Calculated properties

Experiment gives In0.5Ga0.5N (alloy, wurtzite, P63mc) a band gap of 1.75 eV (film, 295 K, optical absorption). At the HSE06 hybrid DFT level, As substituting for N (next to 4 In) in InGaN2 (P-4m2) (1 in 16) shows a calculated largest spacing between adjacent energy levels near the Fermi level of 0.533 eV and a calculated energy gap between occupied and unoccupied states of 0.533 eV. At the r²SCAN+D3(BJ)-ATM level, a Ga-for-Ge substitution in CaAu2GeS2Se2 (C2, no. 5) (1/4 substitution) shows a calculated largest spacing between adjacent energy levels near the Fermi level of 0.961 eV and a calculated energy gap between occupied and unoccupied states of 0.000 eV. At the N12 level, SrRuTeO6 (P312) (remark: doubtful) shows a calculated largest spacing between adjacent energy levels near the Fermi level of 1.488 eV. According to r2SCAN meta-GGA, an Au-for-Ta substitution in fergusonite lutetium tantalate (C2/c, no. 15) (1/4 substitution) (remark: doubtful) has a calculated largest spacing between adjacent energy levels near the Fermi level of 2.033 eV. At the r²SCANh level, a neutral F vacancy in CsNa2H2F (Immm, no. 71) (30-atom host supercell) shows a calculated largest spacing between adjacent energy levels near the Fermi level of 1.907 eV, a calculated energy gap between occupied and unoccupied states of 1.193 eV, a net μ_spin per cell of 1 Bohr magnetons and a largest single-site spin moment (m_max) of 0.024 Bohr magnetons. According to DD-r²SCANH, a Hf-for-Ti substitution in TiSiC2 (Pmc21, no. 26) (1/8 substitution) has a calculated largest spacing between adjacent energy levels near the Fermi level of 1.189 eV and a calculated energy gap between occupied and unoccupied states of 1.189 eV. According to mBJ, a neutral interstitial Li atom in YCuSe2 (P21/c, no. 14) (32-atom host supercell) has a calculated largest spacing between adjacent energy levels near the Fermi level of 1.282 eV and a calculated energy gap between occupied and unoccupied states of 0.000 eV. According to HSE06 hybrid DFT, a Lu-for-Hf substitution in Ba3Hf2O7 (I4/mmm, no. 139) (1/4 substitution) has a calculated largest spacing between adjacent energy levels near the Fermi level of 4.486 eV, a calculated energy gap between occupied and unoccupied states of 0.299 eV and a largest single-site spin moment (m_max) of 0.437 Bohr magnetons. According to HSE06 hybrid DFT, ordered Cd0.125Zn0.875S0.75Te0.25 (P3m1, no. 156) has a calculated largest spacing between adjacent energy levels near the Fermi level of 1.063 eV and a calculated energy gap between occupied and unoccupied states of 1.063 eV. According to HSE06 hybrid DFT, In3AlN4 (Pmn21) has a calculated largest spacing between adjacent energy levels near the Fermi level of 1.342 eV and a calculated energy gap between occupied and unoccupied states of 1.342 eV. At the HSE06 hybrid DFT level, a neutral Mg-on-Ca antisite in CaMg2AsSb (P3m1, no. 156) (45-atom host supercell) shows a calculated largest spacing between adjacent energy levels near the Fermi level of 1.408 eV and a calculated energy gap between occupied and unoccupied states of 1.408 eV. According to r²SCANh, an Y-for-In substitution in cadmium indate (CdIn2O4) (I41/amd, no. 141) (1/8 substitution) has a calculated largest spacing between adjacent energy levels near the Fermi level of 2.534 eV and a calculated energy gap between occupied and unoccupied states of 2.534 eV. According to DFT (PBEsol), Cl substituting for Se (site 1 of 5) in Cd8Se5Te3 (Pm) (1 in 10) has a calculated largest spacing between adjacent energy levels near the Fermi level of 0.205 eV and a calculated energy gap between occupied and unoccupied states of 0.000 eV. Experiment gives undoped YInO3 (P63cm) a band gap of 3.8 eV (powder, diffuse reflectance edge). At the DD-PBE0 level, a Sb-for-In substitution in orthorhombic yttrium indium oxide (1/8 substitution) shows a calculated largest spacing between adjacent energy levels near the Fermi level of 3.191 eV and a calculated energy gap between occupied and unoccupied states of 3.191 eV. At the ωB97X level, K2CaSnO4 (P2/m, no. 10) shows a calculated largest spacing between adjacent energy levels near the Fermi level of 8.506 eV and a calculated energy gap between occupied and unoccupied states of 8.506 eV. At the HSE06 hybrid DFT level, a neutral Zn-on-Hg antisite (site 1 of 2) in HgZnSe2 (P1) (32-atom cell) shows a calculated largest spacing between adjacent energy levels near the Fermi level of 0.991 eV and a calculated energy gap between occupied and unoccupied states of 0.991 eV. At the HSE06 hybrid DFT level, an In-for-Hg substitution in MgHgZnSe3 (P3m1, no. 156) (1/4 substitution) shows a calculated largest spacing between adjacent energy levels near the Fermi level of 1.234 eV and a calculated energy gap between occupied and unoccupied states of 0.000 eV. According to DFT-LDA, Sn2ZnO3 (Pmmn, no. 59) has a calculated largest spacing between adjacent energy levels near the Fermi level of 0.753 eV and a calculated energy gap between occupied and unoccupied states of 0.753 eV. At the HSE06 hybrid DFT level, an I-for-S substitution in ordered MgS0.5Se0.5 (I-42d, no. 122) (6.25% I substitution) shows a calculated largest spacing between adjacent energy levels near the Fermi level of 3.796 eV and a calculated energy gap between occupied and unoccupied states of 0.000 eV. According to RS-DDH, a N-for-O substitution (next to 2 Sn and 2 Zn) in Zn4HfSnO8 (P2/m, no. 10) (1/16 substitution) (remark: doubtful) has a calculated largest spacing between adjacent energy levels near the Fermi level of 2.189 eV. At the HSE06 hybrid DFT level, a neutral Zn vacancy (site 1 of 2) in Rb2Zn3O4 (C2/c, no. 15) (36-atom host supercell) shows a calculated largest spacing between adjacent energy levels near the Fermi level of 2.706 eV, a calculated energy gap between occupied and unoccupied states of 0.266 eV, a net μ_spin per cell of 2 Bohr magnetons and a largest single-site spin moment (m_max) of 0.414 Bohr magnetons. At the HSE06 hybrid DFT level, Co2Ge3O8 (C2/m) shows a calculated largest spacing between adjacent energy levels near the Fermi level of 3.638 eV, a calculated energy gap between occupied and unoccupied states of 3.638 eV and a largest single-site spin moment (m_max) of 2.726 Bohr magnetons. At the HISS level, B5N2P2As (I-4m2, no. 119) shows a calculated largest spacing between adjacent energy levels near the Fermi level of 1.566 eV and a calculated energy gap between occupied and unoccupied states of 1.566 eV. Measurements on undoped SiO2 (phase not stated) find a band gap of 9.0 eV (indirect). At the DD-r²SCANH level, a S-for-O substitution (site 8 of 8) in silicon dioxide (SiO2) (P1, no. 1) (1/40 substitution) shows a calculated largest spacing between adjacent energy levels near the Fermi level of 9.208 eV and a calculated energy gap between occupied and unoccupied states of 9.208 eV.